{"compound": "ThGe2", "space_group": "Cmmm", "system": "(100) surface, 8.0 Å film", "method": "r2SCAN+D3(BJ)-ATM", "calculated energy band gap [eV]": 0.00}
{"compound": "Ge2Si3", "space_group": "C2/m", "method": "PBE0@PBE", "calculated energy band gap [eV]": 1.61}
{"compound": "In2AlP3", "space_group": "Imm2, No. 44", "system": "(010)-oriented surface, 18.2-Å-thick slab", "method": "RPBE", "calculated energy band gap [eV]": 1.34}
{"compound": "GaAlO3", "space_group": "R3c, No. 161", "method": "HSE06@PBE", "calculated energy band gap [eV]": 5.31, "expt.": "GaAlO3 (alloy, R-3c): band gap = 6.45 eV (film, XPS energy-loss onset)"}
{"compound": "HfZrTi2O8", "space_group": "P1, No. 1", "method": "PBE", "calculated energy band gap [eV]": 2.81}
{"compound": "ordered Mg0.25Zn0.75O", "space_group": "P3m1, No. 156", "method": "PBE+D3", "calculated energy band gap [eV]": 1.12, "expt.": "Mg0.25Zn0.75O (alloy, P63mc): band gap = 3.83 eV (film, optical absorption)"}
{"compound": "VWSi4", "space_group": "Cmmm", "system": "(010) surface, 15.6 Å film", "method": "r2SCAN+rVV10", "calculated energy band gap [eV]": 0.00}
{"compound": "NaIn", "space_group": "Pm-3m, No. 221", "system": "(110)-oriented surface, 16.1-Å-thick slab", "method": "LDA", "calculated energy band gap [eV]": 0.00}
{"compound": "orthorhombic MgSiN2", "space_group": "Pna21, No. 33", "system": "(100)-oriented surface, 5.3-Å-thick slab", "method": "PBE0@PBE", "calculated energy band gap [eV]": 4.30, "expt.": "bulk MgSiN2 (Pna21): band gap = 5.6 eV (X-ray emission and absorption)"}
{"compound": "L10 NiPd", "space_group": "P4/mmm, No. 123", "method": "AM05", "calculated energy band gap [eV]": 0.00}
{"compound": "Cu8O2SeS", "space_group": "F-43m", "method": "HSE06", "calculated energy band gap [eV]": 2.47}
{"compound": "HfNbCrN3", "space_group": "P3m1, No. 156", "system": "(11-20)-oriented surface, 4.8-Å-thick slab", "method": "r2SCAN", "remark": "doubtful", "calculated energy band gap [eV]": 0.00}
{"compound": "stishovite (SiO2)", "system": "(100)-oriented surface, 8.4-Å-thick slab", "method": "LDA", "calculated energy band gap [eV]": 4.59, "expt.": "bulk SiO2 (P42/mnm): optical gap = 8.75 eV (single crystal, 290 K, optical absorption threshold)"}
{"compound": "face-centered cubic Zr", "system": "(001)-oriented surface, 11.2-Å-thick slab", "method": "r2SCAN", "calculated energy band gap [eV]": 0.00, "expt.": "bulk Zr (phase not stated): band gap = 0 eV (a metal, no gap)"}
{"compound": "ordered Hf0.5Zr0.5S2", "space_group": "C2/m, No. 12", "method": "HSE06", "calculated energy band gap [eV]": 1.50}
{"compound": "SnGeBi4Te8", "space_group": "Cm", "system": "sheet, 1 layer", "method": "PBE+D3(BJ)", "calculated energy band gap [eV]": 0.25}